Q: What does DFT-r2SCAN give for AlInBAs3 in No. 8?
A: The average volume per atom is 21 Å³/atom.

Q: What does BEEF-vdW give for Ga2InP2As in No. 119 (remark: without LO-TO splitting)?
A: The highest Γ-point phonon frequency is 336 cm-1.

Q: What does DFT-r2SCAN give for Cu2BaO2 in No. 141 (under +2.25% shear between [001] and [100])?
A: The calculated minimum direct band gap is 1.572 eV.

Q: What does DFT-r2SCAN give for InZnTi4N2 in No. 187 (under uniaxial strain of -3% in the [1-100] direction)?
A: The wavenumber of the lowest-lying optical phonon at the Brillouin zone centre (negative if imaginary) is 78.20 cm-1.

Q: What does AM05 give for Bi2AgPt in No. 164?
A: The average volume per atom is 24 Å³/atom.

Task: estimate the HSE06+D3(BJ) result for 2H-stannic sulfide.
Answer: calculated minimum direct band gap 2.763 eV
As measured, it has a smallest direct gap of 2.88 eV (optical measurement).

Q: What does DFT-PBEsol give for Lu2C3N6 in No. 155 (under biaxial strain of +1.5% in the (10-10) plane)?
A: The total energy per atom referenced to zero strain is 3.615 meV/atom and the average in-plane stress (tensile positive) is 2.617 GPa.

Q: What does DFT-PBEsol give for PtTiS3Se in No. 156?
A: The electronic density of states near the Fermi level (within about 0.2 eV) is 0.624 states/eV per atom, the spin polarization near EF is 34.06 % and the max. atomic spin moment ms is 0.404 μB.

Q: What does DFT-PBEsol give for Ag2NbAsO6 in P-1?
A: The formation energy from the elements is -1.4 eV per atom.

Task: estimate the MACE-MPA-0 (machine-learned potential) result for SnHgCuAgS4 in No. 82 (under biaxial strain of +1.5% in the (100) plane) (remark: without LO-TO splitting).
Answer: highest Γ-point phonon frequency 301 cm-1

Q: What does DFT-r2SCAN give for CuNb2Zr2 in No. 139?
A: The ρ(300 K) is 41 μΩ-cm.

Q: What does DFT-PBEsol give for beta1-AlCu3 in No. 225?
A: The electronic density of states near the Fermi level (within about 0.2 eV) is 0.268 states/eV per atom, the average electron speed at the Fermi level is 11.73 10⁵ m/s, the isotropic shear modulus μ (Hill approximation) is 39.15 GPa, the polycrystalline Young's modulus (Hill) is 108.3 GPa, the elastic stiffness c11 is 158.3 GPa and the elastic stiffness c12 is 152.2 GPa.
Experimentally, AlCu3 (bcc, Im-3m) has a Young's modulus of 81.4 GPa (polycrystal, 873 K).

Task: estimate the DFT-HSE06 result for ZnMg2O3 in No. 36.
Answer: calculated bandgap 4.2 eV

Q: What does DFT-PBEsol give for barium hexafluorostannate (BaSnF6) in No. 166?
A: The compression modulus is 55 GPa.

Task: estimate the DFT-HSE06 result for Ag2Cu2TiTe4 in I-42m (+0.75% biaxial strain in the (001) plane).
Answer: average volume per atom 27 Å³/atom

Task: estimate the DFT-r2SCAN result for Pd2YMg2 in No. 139.
Answer: electronic density of states near the Fermi level (within about 0.2 eV) 0.480 states/eV per atom